Computed values

DFT-HSE06 run on GaAlO3 (space group R-3c), random alloy finished: calculated band gap Eg = 5.9 eV; vs observed: GaAlO3 (alloy, R-3c): band gap 6.45 eV (film, XPS energy-loss onset)
r2SCAN+rVV10 run on BiIn2S4 (110) (space group P4/nnc), outermost layer half a layer of Bi, subsurface S finished: surface energy = 0.4 J/m^2